PET-OMAD-S (machine-learned potential) predicts that ordered Co2Hf0.5Zr0.5Si2 (C2/m, #12) ((100) biaxial strain, ε = +1%) has an atomic volume of 13.2 Å³/atom. DFT (PBEsol) predicts that LaB12Sn (P4/mmm) has a calculated density of 4.486 g/cc, a mean nearest-neighbour (NN) spacing of 1.864 Å, a unit-cell edge length a of 4.151 Å, a lattice constant c of 8.321 Å and a mean distance between the tin site and the 24 closest atoms of 3.060 Å. HSE06 hybrid DFT gives InB7N8 (Cmm2, #35) (at 8 GPa) a theoretical min. direct gap of 3.920 eV. PBE+U predicts that CuFeV4O12 (copper iron vanadium oxide) (C2, #5) has a unit-cell edge length a of 10.09 Å, a lattice parameter b of 9.041 Å, a lattice constant c of 5.920 Å and a β angle of the conventional unit cell of 110.2 °. r2SCAN meta-GGA predicts that a two-dimensional (2D) nanosheet of ThTe2I2 (remark: without LO-TO splitting) has a highest-frequency Γ mode without LO–TO splitting of 210 cm⁻¹. DFT-LDA gives a two-dimensional (2D) nanosheet of WMo2SnTe8 (tungsten molybdenum tin telluride) (remark: doubtful) a workfunction of 4.82 eV. DFT (PBE) gives double perovskite La2CrFeO6 (R-3, #148) ([0001] axis strained by -3%, remaining dimensions unchanged) (remark: not the ground state; doubtful) a density of states within about 0.2 eV of the Fermi energy of 0.783 states/eV per atom, a spin polarisation in the vicinity of the Fermi level of -18.00 %, a highest spin moment of any atom of 2.639 Bohr magnetons and an E(ε) − E(0) of 43.43 meV per atom. GLLB-SC predicts that ordered Hf0.25Ti0.75O2 (Immm, #71) ((001) biaxial strain, ε = +1.5%) (remark: doubtful) has an electron band mass of 1.39 m_0. DFT (PBEsol) predicts that Ga2AlNP2 (Imm2, #44) has an atomic volume of 16.6 Å³/atom. r2SCAN meta-GGA predicts that RbBSe3 (P21/c) has an atomic volume of 27.7 Å³/atom. Experiment gives it a volume of 26.77 Å³/atom (diffraction). PET-MAD-S 1.6 (machine-learned potential) predicts that Pb2F2ClBr (P4mm, #99) has an elastic stiffness coefficient c44 of 19.37 GPa, a Poisson's ratio (Hill) of 0.317, an isotropic aggregate VP of 3.094 km/s, a speed of sound (shear waves, polycrystal) of 1.601 km/s and a θD^el of 191.6 K. DFT (PBEsol) gives MgIr6Ga6 intermetallic (P6/mmm, #191) an atomic volume of 15.6 Å³/atom. DFT (PBEsol) gives BaSrHfZrO6 (F-43m) an atomic volume of 14.3 Å³/atom. r2SCAN meta-GGA predicts that Zn3S2Se (P6_3mc, #186) has a calculated density of 4.558 g/cc, a mean nearest-neighbour (NN) spacing of 2.351 Å, a unit-cell edge length a of 3.869 Å and a lattice constant c of 19.07 Å. DFT (PBEsol) gives brownmillerite-type Sr2Fe2O5 (Ima2, #46) (spin polarization neglected) a unit-cell edge length a of 14.77 Å, a lattice parameter b of 5.519 Å, a lattice constant c of 5.403 Å, a calculated density of 5.535 g/cc and a mean nearest-neighbour (NN) spacing of 1.992 Å. Experimentally, Sr2Fe2O5 (Ima2) has a = 15.598, b = 5.661, c = 5.531 Å (diffraction, on the paper's own axes). PET-OMat-S (machine-learned potential) predicts that carbon (C) (Fd-3m, #227) ((001) biaxial strain, ε = -1.5%) has an E(ε) − E(0) of 9.343 meV per atom and an average in-plane stress (σxx + σyy)/2 (tensile > 0) of -17.70 GPa. TPSS gives PtPdNi2Ge4 (platinum palladium nickel germanide) (Pm, #6) ((001) biaxial strain, ε = +1%) (remark: doubtful: the average over energy may be far from the value at the Fermi level itself, and can even change the other way) a density of states within about 0.2 eV of the Fermi energy of 0.292 states/eV per atom. RPBE predicts that Ag5NiSn2 (Pmm2) has an atomic volume of 19.1 Å³/atom. HSE06 hybrid DFT gives gold(I) sulfide (Au2S) (Pn-3m, #224) (at 6 GPa) a theoretical min. direct gap of 2.595 eV. r2SCAN meta-GGA predicts that hexagonal-diamond germanium (P6_3/mmc, #194) (uniaxial strain ε = -1.5% along [11-20]) has an E(ε) − E(0) of 2.373 meV per atom and an applied uniaxial stress (σ > 0 for tension) of -2.209 GPa. PBE+D3(BJ) gives chromium trioxide (CrO3) (Ama2, #40) (biaxially strained by -3.6% in the (001) plane, cell otherwise fixed) (remark: doubtful: the k-points may have missed a band edge, or a crossing of bands) an electron band mass of 5.46 m_0. WC predicts that rock salt lithium chloride has a theoretical energy band gap of 6.08 eV. Experimentally, LiCl (Fm-3m) has a band gap of 9.4 eV (rock salt, mostly low-temperature values). DFT (PBEsol) gives SrZn2Sb2 (strontium zinc antimonide) (P-3m1, #164) (at 6 GPa) an atomic volume of 23.8 Å³/atom. In the lab, SrZn2Sb2 (P-3m1) at ambient pressure shows a volume of 27.06 Å³/atom (diffraction). r2SCAN meta-GGA gives Mg2MoP2F (P-6m2, #187) a density of states within about 0.2 eV of the Fermi energy of 0.261 states/eV per atom.